First-principles data

Crystal & Space group & System & experimental value & Functional & Remark & Computed band gap [eV] \\
\hline
C$_{4}$H$_{7}$BrClNS$_{2}$ & Cc, #9 & under an applied pressure of 1 GPa & - & HSE06+D3 & - & 3.58 \\
Mg2CdY3Cu3 & Amm2 & -2.25% biaxial strain in the (001) plane, other dimensions held & - & LDA & - & 0.00 \\
Nb$_{2}$Te$_{9}$ & C2/c, #15 & at the lattice parameters of V$_{2}$Te$_{9}$ & - & HSE06+D3(BJ) & - & 0.58 \\
6R-TaSe$_{2}$ & - & +0.5% isotropic strain within the (0001) plane & unstrained TaSe2 (2H, P63/mmc): band gap 0 eV (a metal, no gap) & HSE06+D3(BJ) & - & 0.00 \\
HfSn3S4Se4 & Pm & - & - & HSE & - & 0.55 \\
CaFeSb$_{2}$O$_{6}$ & R3, #146 & at the lattice parameters of CaFeBi$_{2}$O$_{6}$ & - & GGA-PBEsol & doubtful: the gap is so narrow that the bands may be crossed or inverted & 0.08 \\
BaSr2Ti3O9 & P4/mmm & +2% biaxial strain in the (100) plane & - & HSE & - & 3.16 \\
stannite Cu2CdSnS4 & I-42m & +1% uniaxial strain along [110], other dimensions held & unstrained Cu2CdSnS4 (I-42m): band gap 1.38 eV & HSE & - & 1.21 \\
Nb4ZnC2As & P-6m2 & +1.5% biaxial strain in the (0001) plane & - & GGA-PBEsol & - & 0.00 \\
Co$_{2}$BiAsS$_{2}$ & P2$_{1}$, #4 & at the lattice parameters of Ir$_{2}$BiAsS$_{2}$ & - & DD-RSH-CAM & - & 1.20 \\
Rb$_{2}$SnCl$_{4}$I$_{2}$ & I4/mmm, #139 & - & - & evGW0@r2SCAN & - & 3.94 \\
K2AuGaF6 & C2/m & - & - & r²SCAN & - & 3.83 \\